* B2 CoFe [Pm-3m]: PW91 magnetic moment 2.24 μB per atom; vs measured: saturation moment per atom 2.35 μB (CsCl type (B2), atomically ordered)
* CoCu4, (100) film, about 7 Å thick ({211} on the underlying cubic axes), with Ru for the outermost Cu: DFT-PBEsol magnetic moment 0.37 μB per atom
* CdI2-type FeBr₂ [P3̄m1], two-dimensional (2D) nanosheet, 3-layer-thick film: DFT-PBE magnetic moment 1.33 μB per atom
* Gd₂O₃ [R3̄c], (0001) surface plane, 10.1 Å thick film: DFT-PBEsol magnetic moment 2.80 μB per atom
* Ti₂NiCoO₆ [R3]: BLYP (remark: not the ground state) magnetic moment 0.50 μB per atom
* D03 CoFe₃ [Fm3̄m]: DFT-PBE magnetic moment 2.32 μB per atom; vs measured: CoFe3 (phase not stated): saturation moment per atom 2.5 μB (approximate peak value of Fe-Co alloys near this composition)
* AgCo [R3̄m], (101̄0) surface plane, 5.5 Å thick film: DFT-r2SCAN magnetic moment 0.94 μB per atom
* CuNi₃Co₂ [Cm]: rSCAN magnetic moment 0.95 μB per atom
* PbRuFe₂ [Fm3̄m]: DFT-PBE magnetic moment 1.44 μB per atom
* Cr [Im3̄m], (001) surface plane, 4.2 Å thick film: DFT-PBEsol (remark: doubtful) magnetic moment 1.18 μB per atom
* CsNiCl3 [P63/mmc]: DFT (LDA) magnetic moment 0.40 μB per atom
* Fe₂O₃ [R3̄c], (0001) surface plane, 8.9 Å thick film: DFT-PBEsol magnetic moment 1.20 μB per atom
* PdCo [P4/mmm]: DFT-PBE magnetic moment 1.13 μB per atom; vs measured: PdCo (Fm-3m): saturation moment per atom 1.16 μB (extrapolated to 0 K and infinite field, magnetic induction)
* Co₃Se₄ [C2/m], (001) surface plane, 5.3 Å thick film: rSCAN magnetic moment 0.36 μB per atom
* Fe₃Ge [Pm3̄m], (111) surface plane, 10.5 Å thick film: DFT (LDA) magnetic moment 1.73 μB per atom
* Co2FeSi [Fm-3m], (110) surface, 5.9 Å film: DFT-PBEsol magnetic moment 1.19 μB per atom
* MnAs [Pnma], (100) surface, 8.1 Å film: DFT-PBEsol magnetic moment 1.33 μB per atom
* Co [Fm3̄m], (111) surface plane, 8.1 Å thick film: revPBE magnetic moment 1.72 μB per atom
* Al₂CuO₄ spinel: WC magnetic moment 0.14 μB per atom
* EuB6 [Pm-3m]: DFT-PBEsol magnetic moment 0.97 μB per atom; vs measured: net moment 1 μB/atom
* FeCoNi [P3m1], (11-20) surface, 3.8 Å film: PW91 magnetic moment 1.81 μB per atom
* Al₂NiCo [P4/mmm]: DFT-PBE magnetic moment 0.13 μB per atom
* MgZnV2F10 [C2]: DFT (LDA) magnetic moment 0.29 μB per atom
* Co₆Ir [R3̄], (101̄1) surface plane, 12.5 Å thick film: DFT-PBEsol magnetic moment 1.47 μB per atom